Computed values

| Compound | Space group | System | Theory | Remark | Result | lab value |
|---|---|---|---|---|---|---|
| ordered In$_{0.5}$Al$_{0.5}$Sb | R3m, No. 160 | - | PET-OMat-S+D3(BJ) (machine-learned potential) | - | transverse wave speed c$_{T}$ in a polycrystalline solid 2.000 km/s; Debye temperature from elastic constants 209.7 K | - |
| PbSi$_{4}$Ge$_{5}$ | I$\bar{4}$m2, No. 119 | - | GFN1-xTB (tight binding) | - | arithmetic mean of the Voigt and Reuss shear moduli 31.78 GPa; Young's modulus E in the Hill approximation 82.66 GPa; elastic stiffness coefficient c$_{11}$ 117.4 GPa; elastic stiffness coefficient c$_{12}$ 35.54 GPa; elastic stiffness coefficient c$_{13}$ 53.43 GPa | - |
| TlGaSeTe | P4/mbm, No. 127 | - | GGA-PBE | - | volume per atom 30.1 Å³ per atom | - |
| ordered ZnGe$_{0.25}$Si$_{0.75}$N$_{2}$ | P$\bar{4}$, No. 81 | +1.6% biaxial strain in the (110) plane | PET-OMAD-S (machine-learned potential) | - | strain-induced change in total energy 6.632 meV atom⁻¹; avg. in-plane stress (+ = tension) 6.207 GPa | - |
| Ga$_{7}$P$_{4}$Sb$_{3}$ | Cm, No. 8 | - | PW91 | doubtful: it includes the strain energy of another functional's geometry | E$_{f}$ -0.26 eV/atom | - |
| Hf$_{2}$CSi | R$\bar{3}$m, No. 166 | at 4 GPa | optB88-vdW | - | DOS near E$_{F}$ (about ±0.2 eV) 0.340 states/eV per atom | - |
| PtNiAl$_{3}$ | P3m1, No. 156 | at 8 GPa | CHGNet 0.3.0 (machine-learned potential) | - | volume per atom 14.3 Å³ per atom | - |
| La2CuVO6 | P4/mmm | - | GGA-PBEsol | - | volume per atom 11.5 Å³ per atom | - |
| Ga$_{3}$PAs$_{2}$ | Cm, No. 8 | +2.4% uniaxial strain along [001], other dimensions held | GLLB-SC | - | average electron effective mass 0.05 mₑ | - |
| Pd2Si | I4/mmm | - | GGA-PBE | - | in-plane ρ$_{0}$ × λ (⊥ c) 13.49 10⁻¹⁶ Ω m²; ρλ product along [001] 6.849 10⁻¹⁶ Ω m² | - |
| TiV | Pm$\bar{3}$m, No. 221 | - | PET-MAD-S 1.6 (machine-learned potential) | - | volume per atom 15.2 Å³ per atom | - |
| MnGeSeTe | R3m, No. 160 | - | GGA-PBE | not the ground state | largest local magnetic moment (spin contribution) 4.774 Bohr magnetons | - |
| SmHfSi | I4/mmm, No. 139 | at 2 GPa | GGA-PBE | - | volume per atom 23.2 Å³ per atom | - |
| TiMoS$_{4}$ | P$\bar{6}$m2, No. 187 | - | optB88-vdW | doubtful | DOS near E$_{F}$ (about ±0.2 eV) 0.180 states/eV per atom | - |
| Ti$_{3}$VO$_{8}$ | P$\bar{4}$m2, No. 115 | +3% uniaxial strain along [001] | GGA-PBE | - | mean transverse strain ε$_{trans}$ -0.873 % | - |
| Au | Fm-3m | - | EAM (force field) | - | volume per atom 17.0 Å³ per atom | volume 16.88 Å³/atom (293 K, diffraction) |
| WMo$_{5}$C$_{6}$ | Amm2, No. 38 | -0.5% uniaxial strain along [001] | GGA-PBEsol | - | largest Mo–ligand distance in the first coordination shell 2.187 Å; mean transverse strain ε$_{trans}$ 0.113 % | - |
| HfZrSiN$_{3}$ | P3m1, No. 156 | - | DFT-LDA | - | DOS near E$_{F}$ (about ±0.2 eV) 0.324 states/eV per atom | - |
| ordered AlAs$_{0.5}$Sb$_{0.5}$ | P$\bar{4}$m2, No. 115 | -1% biaxial strain in the (001) plane | GGA-PBE | - | cell length a 4.190 Å; cell parameter along the c axis 6.036 Å; mass density 3.928 g/cm³; average nearest-neighbor distance ⟨d$_{NN}$⟩ 2.550 Å; shortest As–X distance (X in the first shell) 2.517 Å; largest As–ligand distance in the first coordination shell 2.517 Å | - |
| PtCu$_{5}$ | C2/m, No. 12 | +1% uniaxial strain along [001] | TPSS | - | DOS near E$_{F}$ (about ±0.2 eV) 0.311 states/eV per atom | - |
| CSi$_{3}$ | P3m1, No. 156 | -0.5% uniaxial strain along [0001] | TPSS | - | DOS near E$_{F}$ (about ±0.2 eV) 0.216 states/eV per atom; average v$_{F}$ 5.027 10⁵ m/s; strain-induced change in total energy 0.316 meV atom⁻¹; uniaxial tensile stress (negative in compression) -1.435 GPa | - |
| LiTi2Se4 | Fd-3m | on the lattice of LiTi2S4 | GGA-PBEsol | - | theoretical band gap E$_{g}$ 0.00 eV | - |
| GeSiCSn | Pmn2$_{1}$, No. 31 | +3% uniaxial strain along [100], other dimensions held | DFT-LDA | - | DOS near E$_{F}$ (about ±0.2 eV) 0.282 states/eV per atom | - |
| Ag$_{3}$GaO$_{3}$ | R32, No. 155 | - | MS2 | - | DOS near E$_{F}$ (about ±0.2 eV) 0.513 states/eV per atom | - |